Calculated properties

r2SCAN+rVV10 run on hafnium triselenide (HfSe3) (space group P21/m), (10-3)-oriented surface finished: specific surface energy = 0.3 J m-2
r2SCAN+rVV10 run on MgP3Rh6Si (space group P-6m2) finished: B0 = 228 GPa
DFT-r2SCAN run on O6SrY4 (space group Cmcm) finished: B0 = 135 GPa
DFT-r2SCAN run on La2Cu2Al (space group Immm) finished: modulus of elasticity in shear = 16 GPa, elastic modulus (E) = 44 GPa
DFT-r2SCAN run on YCu4Au8 (space group I4/mmm) finished: mean atomic volume = 17 Å3/atom
DFT-r2SCAN run on In3Sb3Zr10 (space group Fmm2) finished: mean atomic volume = 22 Å3/atom
r2SCAN+rVV10 run on YbNiSb (space group F-43m), (210) surface finished: work function Φ = 3.7 eV
DFT-r2SCAN run on Y3Ag4Al4 (space group Immm) finished: B0 = 82 GPa
r2SCAN+rVV10 run on Al2OY4 (space group I4/mmm) finished: modulus of elasticity in shear = 41 GPa, elastic modulus (E) = 103 GPa
DFT-r2SCAN run on normal spinel magnesium indium sulfide finished: mean atomic volume = 22 Å3/atom; vs experiment: volume = 21.80 Å³/atom (diffraction)
DFT-r2SCAN run on AgCaGe (space group C2/m) finished: mean atomic volume = 22 Å3/atom
DFT-HSE06 run on Ca2Cs3F7 (space group I4/mmm) finished: calculated Eg^dir = 8.59 eV
DFT-r2SCAN run on Hf4Co4Ge7 (space group I4/mmm) finished: B0 = 174 GPa
band alignment in G0W0 (on r2SCAN's bands) run on Aurivillius-phase strontium bismuth tantalate (100) (space group Cmc21) finished: E_vac − E_VBM at the G0W0 level = 8.88 eV, depth of the G0W0 conduction band minimum below the vacuum level at the most stable surface = 4.72 eV; vs experiment: SrBi2Ta2O9 (Cmc21): electron affinity = 3.4 eV (film, XPS)
DFT-r2SCAN run on BaO8P2Th (space group C2/c) finished: B0 = 75 GPa
the study of adsorption in BEEF-vdW (on RPBE's structures) run on AlB2-type yttrium diboride (10-11) (space group P6/mmm) finished: BEEF-vdW ensemble uncertainty in the O adsorption energy = 0.29 eV
RPBE run on rubidium arsenide (Rb3As) (space group P63/mmc), (10-10)-oriented surface (remark: relaxed again to a volume 13% larger than its try's) finished: RPBE-calculated hydrogen adsorption energy ΔE_H* = -0.23 eV, RPBE-calculated oxygen adsorption energy ΔE_O* = 0.44 eV, RPBE adsorption energy of H relative to that of O = -0.67 eV
PBEsol ΔSCF run on GdScO3 (space group Pnma) finished: Stokes shift ΔS for Ce³⁺ ions = 0.58 eV
DFT-r2SCAN run on HgNi2Sm2 (space group Cmmm) finished: ΔEf = -0.5 eV/atom
DFT-r2SCAN run on OSc3Zn (space group Cmcm) finished: ΔEf = -1.5 eV/atom
r2SCAN+D4 run on hafnium pentatelluride (HfTe5) (space group Cmcm) finished: exfoliation energy = 13.34 meV/Å²
DFT-r2SCAN run on C14 Laves phase Ni2U (10-12) finished: work function Φ = 3.0 eV
r2SCAN+rVV10 run on Ag2SnTe3 (010) (space group Cc) finished: specific surface energy = 0.4 J m-2
r2SCAN+rVV10 run on O48ReRu11 (space group P1) finished: calculated band gap Eg = 0.8 eV